Calculated properties

1. bismuth telluride chloride (BiTeCl), two-dimensional crystal, uniaxial Δa/a_0 = +0.8%, with a the shortest lattice vector: HSE06+D3(BJ) (remark: doubtful) ionization potential 6.37 eV
2. caesium iodide (CsI) (Fm3̄m, #225), +3% equibiaxial strain in (001), other strain components zero: MACE-MPA-0 (machine-learned potential) (remark: without LO-TO splitting) highest Γ-point phonon frequency 66 cm^-1 [experiment: unstrained CsI (Pm-3m): highest zone-centre phonon 63.7 cm⁻¹ (give or take 1.7)]
3. TaTi3Si3Ge (Pm): DFT-LDA theoretical energy band gap 0.00 eV
4. NbPt3 (Pm-3m): MACE-MPA-0 (machine-learned potential) formation enthalpy -0.50 eV/atom
5. Ni₉FeMn₂ (Cmmm, #65), +2% isotropic strain within the (001) plane: MEAM (force field) strain energy E_s 5.787 meV per atom, mean biaxial stress (tension positive) 4.032 GPa
6. In₈Te₃Se₃S₂ (Pm, #6): SevenNet-l3i5+D3(BJ) (machine-learned potential) bulk elastic modulus 25 GPa
7. CsCl-type PdMg, +3% [001] uniaxial strain, lateral dimensions fixed: EAM (force field) strain energy E_s 4.259 meV per atom, σ (uniaxial, tension positive) 2.406 GPa
8. Ni₂PtHfSi₄ (Pm, #6): PET-OMat-S (machine-learned potential) V/N 14.7 Å3/atom
9. Rb₂ClI (R3̄m, #166): DFT-LDA density ρ 3.617 g cm⁻³, mean NN distance 3.306 Å, length of lattice vector a 4.741 Å, lattice parameter c 23.58 Å, avg. NN distance at the Rb site (6 neighbors) 3.375 Å
10. VZrS₄ (P6̄m2, #187), +1% equibiaxial strain in (0001), other strain components zero: r2SCAN meta-GGA DOS within ~0.2 eV of E_F 0.174 states/eV per atom, spin polarization near the Fermi level 40.21 %, highest spin magnetic moment among all atomic sites 1.085 μB
11. SnNbCa₂O₆ (P4/mmm, #123): SevenNet-l3i5 (machine-learned potential) minimum optical phonon frequency ω_min at the Γ point (imaginary modes negative) -131.6 cm^-1
12. ScGa₃O₆ (R3, #146), ordered, space group R3, 39% unlike pairs: MACE-MPA-0+D3(BJ) (machine-learned potential) V/N 10.3 Å3/atom